Simulation summary

Q: What does EAM (force field) give for Ta2MoCo9 in R3m (remark: without LO-TO splitting)?
A: The top zone-centre optical mode is 296 cm⁻¹.

Task: estimate the r²SCAN result for TaNi3Si5 in Imm2.
Answer: cell volume per atom 13.8 Å³/atom

Task: estimate the HSE06+D3(BJ) result for Mo2Re2S7Se in P3m1 (at 1 GPa).
Answer: computed bandgap 0.00 eV

Q: What does GGA-PBEsol give for LaCu2Ga2 in P4/nmm?
A: The density ρ is 7.557 g/cm3, the mean nearest-neighbour (NN) spacing is 2.603 angstrom, the a is 4.238 angstrom, the length of lattice vector c is 9.920 angstrom and the mean bond length between the La site and its 16 nearest neighbours is 3.247 angstrom.

Q: What does r2SCANh give for magnesium acetylide (MgC2) in P42/mnm ((100) biaxial strain, ε = +1.5%)?
A: The computed minimum direct band gap is 3.927 eV.

Task: estimate the WC result for sodium chromium disulfide (NaCrS2) in P-3m1 (constrained to the NaRhS2 lattice).
Answer: maximum spin magnetic moment on a single atom 2.753 Bohr magnetons
When unstrained NaCrS2 (R-3m) is measured, the ordered moment is 2.48 μB (for Cr, powder neutron diffraction).

Q: What does PET-OMat-S+D3(BJ) (machine-learned potential) give for TlInCl6 in C2 ((001) biaxial strain, ε = -2.4%)?
A: The cell volume per atom is 26.6 Å³/atom.

Q: What does r²SCAN give for Ru4IrRh3Co6 in Pm?
A: The magnetization M is 0.97 μB per atom.

Task: estimate the r²SCAN result for Hf3Ru2Ni in I4/mmm (I4/mmm-ordered, unlike-pair fraction 67%).
Answer: cell volume per atom 16.6 Å³/atom

Q: What does r2SCAN-L give for Pd3S in Cmcm?
A: The mean density of states in a window of roughly ±0.2 eV centred on EF is 0.386 states/eV per atom.

Q: What does HSE give for Rb2TeSeS4 in P1 (+2.4% uniaxial strain along [001])?
A: The CBM effective mass is 0.86 m₀.

Q: What does PBE0 give for silver thioarsenate (Ag3AsS4) in Pmn21?
A: The computed minimum direct band gap is 2.311 eV.

Task: estimate the LDA result for 4H-SnS2 in P63mc (-2% uniaxial strain along [11-20]).
Answer: computed minimum direct band gap 1.473 eV
Experimentally, unstrained SnS2 (CdI2 type, P-3m1) has a smallest direct gap of 2.88 eV (single crystal, forbidden direct transitions, optical absorption).

Task: estimate the PET-OMAD-S (machine-learned potential) result for cation-ordered rock-salt lithium orthoniobate.
Answer: cell volume per atom 9.2 Å³/atom
Measurements on it find a volume of 9.30 Å³/atom (295 K, diffraction).

Task: estimate the LDA result for CdHgZn3Se5 in R3m.
Answer: cell volume per atom 24.4 Å³/atom

Q: What does LDA (VWN) give for NaBi2S3F in P21/m?
A: The computed minimum direct band gap is 1.674 eV.

Q: What does TM give for GeAs2S2Te2 in Pmm2 (remark: doubtful: it includes the strain energy of another functional's geometry)?
A: The ΔEf is 0.02 eV/atom.

Q: What does BEEF-vdW give for Co3Ru in P-6m2?
A: The mean density of states in a window of roughly ±0.2 eV centred on EF is 1.134 states/eV per atom, the average vF is 3.021 10⁵ m/s, the spin polarisation in the vicinity of the Fermi level is -22.53 % and the maximum spin magnetic moment on a single atom is 1.706 Bohr magnetons.

Task: estimate the PET-OMAD-S (machine-learned potential) result for PtZn in Pmmn.
Answer: ΔEf -0.43 eV/atom

Q: What does LDA give for lead(IV) sulfide (PbS2) in P21/c (remark: without LO-TO splitting)?
A: The top zone-centre optical mode is 486 cm⁻¹.

Q: What does HISS give for C6Cl2N2S4 in P21/c?
A: The computed bandgap is 1.48 eV.

Q: What does HSE12s+SOC give for dihafnium sulfide (Hf2S) in P63/mmc (-2.4% uniaxial strain parallel to [1-100]) (remark: doubtful)?
A: The mean density of states in a window of roughly ±0.2 eV centred on EF is 0.388 states/eV per atom.

Q: What does GGA-PBEsol give for TaNiSi2 in Cmcm (remark: doubtful: it relaxed to a cell whose proportions differ from the given one's by over 8%)?
A: The Debye temperature derived from elastic moduli is 366.1 K.

Q: What does r²SCAN give for TaNiB in Cmcm?
A: The cell volume per atom is 11.0 Å³/atom.

Task: estimate the rev-vdW-DF2 result for gold(III) fluoride (AuF3) in C2/m (constrained to the CuF3 lattice) (remark: doubtful: a missing or small moment may come from starting with too little spin, or none).
Answer: refractive index at 193 nm 1.122 and imaginary part of the refractive index at 193 nm 0.648

Task: estimate the GGA-PBEsol result for Pd5Au2Cu in I4/mmm (+2.25% uniaxial strain parallel to [100]).
Answer: mean density of states in a window of roughly ±0.2 eV centred on EF 1.098 states/eV per atom, energy relative to the unstrained structure 3.192 meV/atom and uniaxial stress (tension positive) 2.948 GPa

Task: estimate the AK13 result for NaLiMgZrSe4 in P2/m (-1.5% [100] uniaxial strain, lateral dimensions fixed) (remark: doubtful).
Answer: CBM effective mass 0.66 m₀

Q: What does r2SCAN+rVV10 give for CF2OS in P21/c ((010) biaxial strain, ε = -0.75%)?
A: The cell volume per atom is 14.6 Å³/atom.

Task: estimate the r2SCAN+D4 result for C4H4N8 in P21/c (at 0.5 GPa).
Answer: computed minimum direct band gap 2.561 eV

Q: What does TM give for Ca2Fe2Ge2C in C2/m?
A: The mean density of states in a window of roughly ±0.2 eV centred on EF is 0.458 states/eV per atom.

Task: estimate the optB88-vdW result for Ti3Co2Al3 in P-62m.
Answer: mean density of states in a window of roughly ±0.2 eV centred on EF 0.531 states/eV per atom

Task: estimate the rSCAN result for LiNbRhIn in F-43m.
Answer: CBM effective mass 0.32 m₀